Calculated properties

HSE06 hybrid DFT gives CsTlSb₂O₄ (C2) a computed energy band gap of 3.00 eV.
r2SCAN meta-GGA gives BaSr₂ (I4/mmm) an atomic volume of 59.0 Å³/atom.
Boltzmann equation in PET-MAD, on a structure that the potential relaxed and DFT didn't predicts that Ag₂PbO₂ (C2/c) (temperature: 300) has an orientationally averaged κph at T = 300 K from the BTE with MLIP force constants of 2.59 W m⁻¹ K⁻¹, a MLIP-BTE lattice thermal conductivity κL in the best-conducting direction at 300 K of 3.31 W m⁻¹ K⁻¹, a lattice contribution to the thermal conductivity at 300 K, minimized over direction (Boltzmann equation, ML interatomic potential) of 1.98 W m⁻¹ K⁻¹, a κph anisotropy ratio (max/min, 300 K, MLFF + BTE) of 1.67, a MLIP-BTE average κ_lat at 300 K with no isotope scattering of 2.60 W m⁻¹ K⁻¹ and a MLIP-predicted mean relative line width of the phonon modes at 300 K from the Peierls-Boltzmann equation of 2.3 %.
r2SCAN meta-GGA predicts that LiYRh4 (F-43m) has a formation energy from the elements of -0.45 eV/atom.
r2SCAN meta-GGA predicts that LuTeI (P3m1) has an optical dielectric constant of 5.86.
r2SCAN+rVV10 with independent particles and G0W0's gap, where absorption reaches 1 per μm gives α-GeTe (R3m) (remark: by direct transitions alone, 0.27 eV above the indirect gap) an optical absorption edge taken at α = 1 μm⁻¹ of 0.98 eV.
r2SCAN meta-GGA gives Na₂GeS₂ (P2₁/m) a total magnetic moment per atom of 0.00 Bohr magnetons per atom.
HSE06 hybrid DFT predicts that KTaSiO₅ (Pna2₁) has a computed energy band gap of 5.75 eV.
r2SCAN+rVV10 predicts that Rb2CuRhF6 (Fm-3m) has a position of the strongest Raman peak above 50 cm⁻¹ of 364 cm-1, a dS/dΩ of the strongest Raman line with ω > 50 cm⁻¹ of 338803 10⁻⁹ per cm and steradian, a combined scattering efficiency of all Raman peaks above 50 cm⁻¹ (longitudinal optical phonons omitted) of 532001 10⁻⁹ per cm and steradian, a Raman peak area ratio A_strongest/A_total for non-LO modes above 50 cm⁻¹ of 64 % and a highest Γ-point phonon frequency without LO–TO splitting of 467 cm-1.
DFT (PBEsol) predicts that SrCuH₃ (Pm-3m) has an electrical resistivity of a square nanowire 8 nm wide at 300 K of 98.3 μΩ·cm.
r2SCAN meta-GGA gives ZrCu₂Be₂ (I4/mmm) an atomic volume of 12.5 Å³/atom.
G0W0 with spin-orbit coupling predicts that YBiV₂O₈ (I-4) has a computed energy band gap of 3.85 eV. Experiment gives Bi0.5Y0.5VO4 (alloy, I41/amd) a band gap of 2.7 eV (diffuse reflectance onset).
r2SCAN meta-GGA gives LaBeSi (P63/mmc) a formation energy from the elements of -0.61 eV/atom.
r2SCAN meta-GGA predicts that LiPd3H2 (Cmmm) has a density ρ of 8.55 g/cc, an energy above the convex hull of competing phases of -8 meV/atom, a cohesive energy of the solid of 3.37 eV/atom and a DOS at the Fermi level of 0.24 per eV per atom.
r2SCAN meta-GGA predicts that ScNb₂B₆ (P6/mmm) has an electron-phonon resistivity at 300 K of 9.3 μΩ·cm.
r2SCAN+rVV10 predicts that La₂ScSi₂ (P4/mbm) has a formation energy from the elements of -0.76 eV/atom.
r2SCAN meta-GGA gives TlSr2NbO6 (P21/c) (temperature: 300) a largest eigenvalue of κ_lat (r2SCAN, phonon BTE, T = 300 K) of 2.89 W m⁻¹ K⁻¹, an average lattice thermal conductivity κL at 300 K without isotope scattering (Boltzmann transport equation, r2SCAN) of 2.68 W m⁻¹ K⁻¹, a r2SCAN average phonon linewidth-to-frequency ratio at 300 K of 4.2 %, a proportion of the phonon thermal conductivity due to interband tunnelling at 300 K in r2SCAN of 19 %, a r2SCAN BTE 4ph share of heat-carrying phonon scattering at T = 300 K of 11 % and a phonon MFP at 50% of cumulative κL at 300 K from the Boltzmann transport equation with r2SCAN of 23.1 nm.
r2SCAN meta-GGA gives RbCu₃Br₂Cl₂ (C2) a total magnetic moment per atom of 0.00 Bohr magnetons per atom.
DFT (PBEsol) gives LuYAu₂ (Fm-3m) (wavelength: 633, thickness: 10) a color coordinate b* of 10, a chroma C* of 13, a solar absorptivity of a planar surface of 37 %, a visible light transmittance of a film 10 nm thick of 52 %, a hyperbolic window width ΔE of 0.00 eV and an absolute reflectance anisotropy between polarizations at 633 nm of 0 points.
at 0 K, r2SCAN gives SiAsH (P3m1) a largest clamped electro-optic coefficient of 3.10 pm/V, a largest n³r at constant strain of 20.0 pm/V and a clamped (n³r/ε)_max with ε along the field of 5.73 pm/V.
r2SCAN meta-GGA predicts that Ba₃ZnO₄ (R3m) has a density ρ of 5.58 g/cc, an energy above the convex hull of competing phases of 100 meV/atom and a cohesive energy of the solid of 4.80 eV/atom.
derived from G₀W₀@r2SCAN predicts that NaMgAs (P4/nmm) (start: r²SCAN) has a computed absolute offset of the G₀W₀ energy gap Eg from 2.3 eV of 0.06 eV.
DFT (PBEsol) gives YZrSe₂ (R-3m) a total magnetic moment per atom of 0.00 Bohr magnetons per atom.
r2SCAN meta-GGA predicts that AsSeI (Pmn2₁) has a density ρ of 4.78 g/cc, an energy above the convex hull of competing phases of 59 meV/atom and a cohesive energy of the solid of 2.34 eV/atom.
r2SCAN meta-GGA gives ordered W₀.₅Mo₀.₅O₃ (Pc) an optical dielectric constant of 5.54.
r2SCAN meta-GGA predicts that SrMg2WN4 (I-42m) has a total magnetic moment per atom of 0.00 Bohr magnetons per atom.
r2SCAN meta-GGA predicts that NbSeBr (P6₃mc) has a highest hole effective mass in any crystal direction of 1.15 m_0, a VB1–VB2 splitting at the VBM of 0.56 eV, a smallest vertical gap to the next band up among states near the conduction band edge of 0.45 eV, a minimum VB1–VB2 splitting over states near the VBM of 0.25 eV and a r²SCAN mean in-plane hole mass of 1.15 m_0.
r2SCAN meta-GGA predicts that Cu2BeSiS4 (I-4) (temperature: 300) has a largest eigenvalue of κ_lat (r2SCAN, phonon BTE, T = 300 K) of 8.20 W m⁻¹ K⁻¹, an average lattice thermal conductivity κL at 300 K without isotope scattering (Boltzmann transport equation, r2SCAN) of 8.05 W m⁻¹ K⁻¹, a r2SCAN BTE 4ph share of heat-carrying phonon scattering at T = 300 K of 11 % and a phonon MFP at 50% of cumulative κL at 300 K from the Boltzmann transport equation with r2SCAN of 244.2 nm.
r2SCAN meta-GGA predicts that ThFe2B6 (Immm) (no spin) has a formation energy from the elements of -0.43 eV/atom.
r2SCAN meta-GGA gives NbSbO₄ (Cc) a density ρ of 5.62 g/cc, an energy above the convex hull of competing phases of 5 meV/atom and a cohesive energy of the solid of 5.69 eV/atom. Experimentally, NbSbO4 (stibiocolumbite, Pna21) has a density of 5.68 g/cm³ (calculated from unit cell, X-ray).
r2SCAN+rVV10 predicts that alpha-AgGaO₂ has an atomic volume of 11.8 Å³/atom. In experiments on AgGaO2 (Pna21), the volume is 13.59 Å³/atom (293 K, diffraction).
r2SCAN+rVV10 gives RaZnAsF (P4/nmm) (temperature: 300) a largest eigenvalue of κ_lat (r2SCAN, phonon BTE, T = 300 K) of 4.45 W m⁻¹ K⁻¹, a lowest directional κL at 300 K (r2SCAN+vdW) of 2.87 W m⁻¹ K⁻¹, a κL,max/κL,min (r2SCAN+vdW, 300 K) of 1.5, an average lattice thermal conductivity κL at 300 K without isotope scattering (Boltzmann transport equation, r2SCAN) of 3.95 W m⁻¹ K⁻¹, a mean phonon Γ/ω (r2SCAN+vdW, 300 K) of 2.0 % and a r2SCAN BTE coherent share of κ_lat at 300 K of 3 %.